Task: estimate the GGA-PBEsol result for Sc4YN5 (I4/mmm).
Answer: volume 11.9 Å³ per atom

Q: What does GGA-PBE give for HfTa₂C₃ (C2/m, monoclinic) (-3% [010] uniaxial strain)?
A: The lattice constant a is 5.573 Å, the lattice constant b is 9.311 Å, the lattice constant c is 5.582 Å, the density is 13.98 g/cm³, the mean distance to the nearest neighbour is 2.231 Å and the shortest distance from Hf to its first shell of neighbours is 2.262 Å.

Q: What does LDA give for ZrMo₃N₄ (P3̄m1, trigonal) (at 12 gigapascals)?
A: The calculated band gap is 0.00 eV.

Task: estimate the GGA-PBE result for MgSnGe₂Sb₄ (Cm, monoclinic) (+1.5% [010] uniaxial strain).
Answer: volume 28.1 Å³ per atom

Q: What does r²SCAN give for Cr3Se4 (C2/m)?
A: The density of states within about 0.2 eV of the Fermi level is 0.243 states/eV per atom, the spin polarisation near the Fermi level is 98.14 % and the largest spin moment on one atom is 3.497 μB.
In the lab, Cr3Se4 (C2/m) shows an ordered moment of 3 μB (for Cr, 4.2 K, Cr II site).

Task: estimate the GGA-PBE result for Al4P3As (R3m) (+2.25% shear strain between [1-100] and [0001]).
Answer: mean distance to the nearest neighbour 2.392 Å, shortest distance from Al to its first shell of neighbours 2.384 Å and longest distance from Al to its first shell of neighbours 2.475 Å

Task: estimate the LDA result for SnIn₂S₂Te₂ (I4̄m2, tetragonal) (in the SnBi₂S₂Te₂ lattice).
Answer: density of states within about 0.2 eV of the Fermi level 0.315 states/eV per atom

Task: estimate the HSE06@PBE result for LiNO₃ (R3̄c, rhombohedral) (+2.25% [112̄0] uniaxial strain).
Answer: calculated band gap 5.21 eV

Task: estimate the GGA-PBEsol result for B2 CsCl ((111) in-plane biaxial strain of +1.5%).
Answer: lowest optical phonon at the zone centre (negative if imaginary) 81.98 cm⁻¹ and mean electronic relative permittivity 2.936
Measurements on unstrained CsCl (Pm-3m) find an electronic permittivity of 2.6.

Task: estimate the LAK result for Pb2SSe (R-3m) (remark: doubtful: it includes the strain energy of another functional's geometry).
Answer: energy of formation -0.70 eV per atom

Task: estimate the r²SCAN result for CdIn₂S₄ (Fd3̄m, cubic).
Answer: calculated band gap 1.85 eV
Experiment gives it a band gap of 2.28 eV (300 K, indirect, absorption).

Task: estimate the GGA-PBEsol result for a sheet of VSeTe.
Answer: energy of formation -0.52 eV per atom